Simulation summary

| Compound | Space group | Case | Method | Remark | Result | experimental value |
|---|---|---|---|---|---|---|
| SnC$_3$ | P$\bar{4}$m2 | uniaxial [001] strain of -1.6% | PBE0@PBE | - | calculated energy gap 1.95 eV | - |
| PbGa$_4$Te$_7$ | P$\bar{3}$m1 | - | r2SCAN+D3(BJ) | doubtful: it includes the strain energy of another functional's geometry | formation energy -0.22 eV/atom | - |
| NaAsS$_2$ | R$\bar{3}$m | at p = 4.5 GPa | MACE-MPA-0 (machine-learned potential) | - | stiffness matrix element C44 42.43 GPa | - |
| WMoO4 | P-421m | - | DFT (PBE) | - | density of states N(E) averaged over approximately E$_F$ ± 0.4 eV 0.266 states/eV per atom | - |
| Hf2ZrTiO8 | Pmm2 | - | DFT (PBE) | - | average electron effective mass 1.32 m_e | - |
| GaAlNAs | P3m1 | -3% (0001) biaxial strain | PET-OMAD-S (machine-learned potential) | - | energy relative to the unstrained structure 15.19 meV per atom; mean in-plane normal stress in the tension-positive convention -5.639 GPa | - |
| triclinic In2Ga4ScAlSe12 | P1 | +1.5% biaxial strain in the (010) plane | DFT (PBEsol) | - | longest Ga bond length in the first coordination shell 2.738 Å; strain component in the direction normal to (010) -2.145 % | - |
| MgAl$_2$TiO$_6$ | P4/mmm | - | MACE-MPA-0 (machine-learned potential) | - | lowest optical phonon frequency at Γ (imaginary shown as negative) -328.3 cm-1 | - |
| Zr$_2$SnPtS$_8$ | - | 2D sheet | LAK | - | ionization energy 6.72 eV | - |
| chalcopyrite CuGaSe$_2$ | - | +1% axial strain along [110] at fixed cross-section | MACE-MPA-0 (machine-learned potential) | without LO-TO splitting | highest optical phonon frequency at Γ 219 cm-1 | unstrained CuGaSe2 (I-42d): highest zone-centre phonon 257 cm⁻¹ (polarised infrared reflectivity) |
| Mo3WS8 | - | sheet, +0.8% biaxial strain in its plane | GFN1-xTB (tight binding) | - | calculated direct band gap 1.477 eV | - |
| Cd6S3SeTe2 | P3m1 | +3% biaxial strain in the (11-20) plane, other dimensions held | DFT-LDA | - | energy relative to the unstrained structure 17.64 meV per atom; mean in-plane normal stress in the tension-positive convention 3.329 GPa | - |
| γ-Zn$_3$P$_2$O$_8$ | - | uniaxial [010] strain of -1% | PET-OMAD-S (machine-learned potential) | - | energy relative to the unstrained structure 0.194 meV per atom; applied uniaxial stress (σ > 0 for tension) -0.514 GPa | - |
| Ca$_2$In | Pnma | +2% (001) biaxial strain | PET-OMAD-S (machine-learned potential) | - | average volume per atom 31.6 Å³/atom | unstrained Ca2In (Pnma): volume 32.53 Å³/atom (diffraction) |
| PbSrHfSnO$_6$ | P4/mmm | - | DFT (PBEsol) | - | calculated direct band gap 2.449 eV | - |
| WMoS2Se2 | Cm | - | r2SCAN+D3(BJ) | - | calculated direct band gap 1.625 eV | WMoS2Se2 (alloy, P63/mmc): optical gap 1.74 eV (nanostructure, UV-Vis absorbance) |